First-principles data

When a (010)-oriented Hg4BeTe5 surface [Cm, No. 8] (4.5 Å thick layer) is calculated with DFT (PBEsol), the E_vac − E_VBM is 5.09 eV. When Br substituting for I (site 1 of 2) in a sheet of zirconium(II) iodide (sublattice concentration 1/24) is calculated with HISS (remark: doubtful: the step to a band edge, which was taken from another method's bands, may not hold here), the E_vac − E_VBM is 4.52 eV. We ran DFT-LDA on a 2D sheet of SnSe5 [C2/m, No. 12] (1 monolayer) and found that its E_vac − E_VBM is 6.06 eV. We ran DFT (PBEsol) on a (100)-oriented AgNaN2O4 surface [Fdd2, No. 43] (3.8 Å thick layer) and found that its E_vac − E_VBM is 5.79 eV. When a (100) thin film of HgCd2Te3 (film thickness ca. 14 Å, Miller–Bravais indices {11-20} in the hexagonal parent, S substitution at the outermost Te positions) is calculated with HSE06 hybrid DFT, the E_vac − E_VBM is 5.90 eV. We ran DFT (PBEsol) on a (100)-oriented AgMgRbTe2 surface [I-4m2, No. 119] (13.4 Å thick layer) and found that its E_vac − E_VBM is 4.35 eV. When a 2D sheet of Sb3AsS6 [Pmc21, No. 26] (2-layer-thick film) is calculated with vdW-DF2 (remark: doubtful), the E_vac − E_VBM is 6.16 eV. When a (100)-oriented monoclinic lutetium sesquioxide surface (4.5 Å thick layer) is calculated with HSE06 hybrid DFT, the E_vac − E_VBM is 6.10 eV. When a (11-20)-oriented AlYMgGe2 surface [P3m1, No. 156] (4.2 Å thick layer) is calculated with HSE06 hybrid DFT, the E_vac − E_VBM is 4.38 eV. When a (101)-oriented zinc orthosilicate surface [I-42m, No. 121] (8.1 Å thick layer) is calculated with r2SCAN meta-GGA, the E_vac − E_VBM is 7.37 eV. We ran MS0 on a 2D sheet of Mo3S5Te (remark: doubtful) and found that its E_vac − E_VBM is 5.40 eV. When a (11-20)-oriented InAgSeTe surface [R3m, No. 160] (6.7 Å thick layer) is calculated with HSE06 hybrid DFT, the E_vac − E_VBM is 5.65 eV. We ran HISS+SOC on a 2D sheet of ZrOTe [P4/nmm, No. 129] (2-layer-thick film) and found that its E_vac − E_VBM is 5.62 eV. When a (11-20) thin film of Ga2In2P3As (about 10 Å thick, orientation given in the ordered crystal's axes, with antimony in place of the outermost arsenic) is calculated with HSE06 hybrid DFT, the E_vac − E_VBM is 5.40 eV. We ran HISS on a (010)-oriented Ge5Si surface [P21/m, No. 11] (film thickness: 6.0 Å, termination: H) and found that its E_vac − E_VBM is 5.19 eV. When the (010) surface of Ba2MgAl2As4 [C2/m] (8.1 Å film) is calculated with r2SCAN meta-GGA, the E_vac − E_VBM is 3.49 eV. When the (100) surface of AgPbSeF [P4/nmm] (8.2 Å film) is calculated with DFT-LDA, the E_vac − E_VBM is 5.14 eV. When the (001) surface of orthorhombic LaYO3 [Pnma] (8.8 Å film) is calculated with WC, the E_vac − E_VBM is 5.03 eV. When a (110)-oriented ZnCuAs surface [F-43m, No. 216] (4.1 Å thick layer) is calculated with DFT-LDA, the E_vac − E_VBM is 3.88 eV. We ran TPSS on a (11-20)-oriented Be2LiNaAs2 surface [P-3m1, No. 164] (5.7 Å thick layer) and found that its E_vac − E_VBM is 4.61 eV. When a (001)-oriented dilithium oxide surface [P42/mnm, No. 136] (13.8 Å thick layer) is calculated with r2SCAN+D4, the E_vac − E_VBM is 5.13 eV. We ran r2SCAN meta-GGA on the (100) surface of MgHgZnS3 [Imm2] (7.9 Å film) and found that its E_vac − E_VBM is 6.00 eV. When a (100)-oriented magnesium monosulfide surface [P42/mnm, No. 136] (10.2 Å thick layer) is calculated with HSE12, the E_vac − E_VBM is 7.57 eV. When a 2D sheet of Ga3In3SeTe5 [Cm, No. 8] (1 monolayer) is calculated with DFT-LDA (remark: doubtful), the E_vac − E_VBM is 5.25 eV. When a 2D sheet of PtSnTiS6 [R3, No. 146] (3-layer-thick film) is calculated with r2SCAN+rVV10 (remark: doubtful: the cells may differ in a second way, such as a distortion that only some of them made, so their differences needn't come from the stated change), the E_vac − E_VBM is 6.74 eV. We ran r2SCAN+D3(BJ)-ATM on a 2D sheet of vanadium trifluoride oxide and found that its E_vac − E_VBM is 10.26 eV. When the (100) surface of In3Al2N2P3 [Imm2] (5.6 Å film) is calculated with r2SCAN+D3(BJ), the E_vac − E_VBM is 5.09 eV. When a (010)-oriented dipotassium ditungstate surface [P21/c, No. 14] (13.7 Å thick layer) is calculated with DFT (PBEsol), the E_vac − E_VBM is 5.63 eV. We ran r2SCAN meta-GGA on a (010)-oriented phosphorus(V) bromide surface [Pbcm, No. 57] (8.8 Å thick layer) and found that its E_vac − E_VBM is 6.44 eV. We ran DFT (PBEsol) on a (001)-oriented ScSeS surface [C2/m, No. 12] (10.1 Å thick layer) and found that its E_vac − E_VBM is 5.13 eV. We ran PBEsol+D3(BJ) on a 2D sheet of epsilon-indium(II) selenide [P-6m2, No. 187] (3-layer-thick film) and found that its E_vac − E_VBM is 5.52 eV. When a 2D sheet of zirconium disulphide [R-3m, No. 166] (5-layer-thick film) is calculated with MS2, the E_vac − E_VBM is 6.71 eV. As measured, ZrS2 (P-3m1) has an ionisation energy of 6.9 eV (single crystal, (001) face, photoemission threshold).